Simulation summary

Task: estimate the GFN1-xTB (tight binding) result for W3TaSe8 (Imm2).
Answer: computed band-gap energy 0.00 eV

Task: estimate the TASK result for Cu2SnSe2Te (Imm2) (remark: doubtful: the gap is so narrow that the bands may be crossed or inverted).
Answer: computed band-gap energy 0.12 eV

Q: What does PBEsol give for Mo5Sb4 (I4/m)?
A: The computed band-gap energy is 0.00 eV.

Q: What does TM give for In5AsSb4 (R-3m) (at 2 GPa)?
A: The computed band-gap energy is 0.00 eV.

Task: estimate the PBEsol+D3(BJ) result for Ba2SeTe (P4/nmm).
Answer: computed band-gap energy 1.40 eV

Q: What does HSE06 give for CsH3Zn2S2O10 (C2/m)?
A: The computed band-gap energy is 5.95 eV.

Q: What does rVV10 give for C4H9NO2Se (P-1)?
A: The computed band-gap energy is 3.57 eV.

Q: What does LDA give for Au3Cu3Pt2 (P2/m) (P2/m order with 67% unlike pairs)?
A: The computed band-gap energy is 0.00 eV.

Q: What does PBEsol+DMFT give for In2Ni3Se2 shandite (-1% biaxial strain in the (0001) plane)?
A: The computed band-gap energy is 0.00 eV.

When Ga2Te5 (I4/m) is measured, the smallest direct gap is 1.36 eV (film, optical absorption corrected for scattering).
Q: What does HSE06 give for Ga2Te5 (digallium pentatelluride) (I4/m) (+3% uniaxial strain along [100], other dimensions held)?
A: The computed band-gap energy is 1.64 eV.

Task: estimate the CAM-B3LYP result for C2H6Zn (P21/c) (on the lattice of C2H6Cd).
Answer: computed band-gap energy 8.35 eV

Q: What does PBEsol give for PtCu3RuTa (Cm) (Cm order with 42% unlike pairs)?
A: The computed band-gap energy is 0.00 eV.